Calculated properties

[GGA-PBEsol] PdInSn (F-43m, cubic): volume = 21.7 A^3/atom
[GGA-PBEsol] Ti5TaAu2 (P-4m2, tetragonal): volume = 16.2 A^3/atom
[MACE-MPA-0 (machine-learned potential)] HfV4W (F-43m, cubic), cell parameters taken from TiV4W: lowest zone-center optical phonon frequency (negative if imaginary) = 130.6 cm^-1
[LDA] Ti2CoAl3 (R-3m): volume = 14.1 A^3/atom
[EAM (force field)] B2 nickel monoaluminide, -2% uniaxial deformation along [110]: volume = 11.3 A^3/atom [observed: unstrained NiAl (Pm-3m): volume 11.96 Å³/atom (diffraction)]
[PET-OMat-S (machine-learned potential)] TiCdGa2 (P4/mmm, tetragonal): C44 = 35.47 GPa, ν_VRH = 0.290, polycrystalline P-wave velocity = 4.356 km s⁻¹, vt (polycrystal) = 2.368 km s⁻¹, elastic Debye temperature θD = 304.2 K
[MACE-MPA-0 (machine-learned potential)] RuAl2 (I4/mmm, tetragonal), -2.25% uniaxial deformation along [110]: elastic strain energy = 6.491 meV per atom, uniaxial stress (tension positive) = -6.799 GPa
[PET-MAD-S 1.6 (machine-learned potential)] FrBiBr6 (R-3, rhombohedral): lowest zone-center optical phonon frequency (negative if imaginary) = 35.82 cm^-1
[r²SCAN] CsCl-type TlY (Pm-3m, cubic): DOS within ~0.2 eV of EF = 0.626 states/eV per atom, Fermi-surface average of vF = 4.138 10⁵ m/s
[AM05] RbLiHgF6 (P312, trigonal): DOS within ~0.2 eV of EF = 1.115 states/eV per atom
[GGA-PBEsol] Zr2MoMg (P4/mmm, tetragonal): formation energy = -0.01 eV per atom
[PET-MAD-S 1.6 (machine-learned potential)] YNbGa (P4/nmm, tetragonal): volume = 22.1 A^3/atom
[r²SCAN] In2AlAs2Sb (Cm, monoclinic): cell parameter a = 14.32 angstrom, b-axis length = 4.310 angstrom, cell length c = 6.107 angstrom, crystallographic density Dx = 5.133 g/cm³, avg. NN distance rNN = 2.565 angstrom, average distance between Al and its 4 nearest neighbours = 2.539 angstrom
[vdW-DF3-opt2] palladium diselenide (PdSe2) (P21/c, monoclinic), pressure: 1 GPa: lowest zone-center optical phonon frequency (negative if imaginary) = 57.40 cm^-1
[GGA-PBEsol] Ba2H2BrCl3 (Pm, monoclinic) (remark: doubtful): me* = 0.61 m₀
[PET-MAD-S 1.6 (machine-learned potential)] Ga3SbN2 (Cmc21, orthorhombic) (remark: without LO-TO splitting): highest Γ-point phonon frequency = 584 cm^-1
[SevenNet-l3i5 (machine-learned potential)] KLiZnTe2 (P3m1, trigonal): lowest zone-center optical phonon frequency (negative if imaginary) = 47.10 cm^-1
[r²SCAN] trirutile-type MgBi2O6, +3% uniaxial deformation along [001]: elastic strain energy = 7.326 meV per atom, uniaxial stress (tension positive) = 6.012 GPa
[HSE] Hf3In (Fmmm, orthorhombic) (remark: doubtful: the average over energy may be far from the value at the Fermi level itself, and can even change the other way): DOS within ~0.4 eV of EF = 0.607 states/eV per atom
[HSE] CrTiSiC3 (P3m1): C44 = 5.51 GPa, largest on-site spin moment = 2.112 μ_B, ν_VRH = 0.399
[PET-OMAD-S (machine-learned potential)] stannite Ag2CdGeSe4 (I-42m): C44 = 20.02 GPa, ν_VRH = 0.377, polycrystalline P-wave velocity = 3.545 km s⁻¹, vt (polycrystal) = 1.577 km s⁻¹, elastic Debye temperature θD = 179.6 K
[PBE0] Cs2Rb2OAt2 (I4/mmm, tetragonal): calculated bandgap energy = 2.72 eV
[GGA-PBEsol] BaAu2P4 (Immm, orthorhombic), cell parameters taken from BaNi2P4: DOS within ~0.2 eV of EF = 0.374 states/eV per atom
[optB88-vdW] WRuIr2 (Cmcm, orthorhombic) (remark: doubtful: it includes the strain energy of another functional's geometry): formation energy = -0.32 eV per atom
[PET-OMat-S (machine-learned potential)] rhombohedral perovskite lanthanum gallium oxide, +2.4% (0001) biaxial strain: volume = 12.6 A^3/atom [observed: unstrained LaGaO3 (R-3c): volume 11.91 Å³/atom (diffraction)]
[HSE] Hf3NiIr2Cu3Al3 (Imm2, orthorhombic): volume = 15.0 A^3/atom
[rSCAN] W2CrSi2C5 (P3m1, trigonal) (remark: doubtful: it includes the strain energy of another functional's geometry): formation energy = 0.27 eV per atom
[GGA-PBEsol] CaLa2SbN (P4/mmm, tetragonal) (remark: without LO-TO splitting): highest Γ-point phonon frequency = 322 cm^-1
[HSE12s] CaIrSi3 (I4mm, tetragonal): volume = 17.1 A^3/atom
[GGA-PBEsol] MgZn6Te7 (R3m): bulk modulus K = 48 GPa
[HSE] LaPd4Zn (Cmmm), -3% biaxial strain in the (100) plane: lowest zone-center optical phonon frequency (negative if imaginary) = 52.92 cm^-1
[GGA-PBEsol] ordered Mg0.8Zn0.2O (Immm, orthorhombic), (010) biaxial strain, ε∥ = -3%, ε⊥ = 0: calculated minimum vertical band gap = 3.928 eV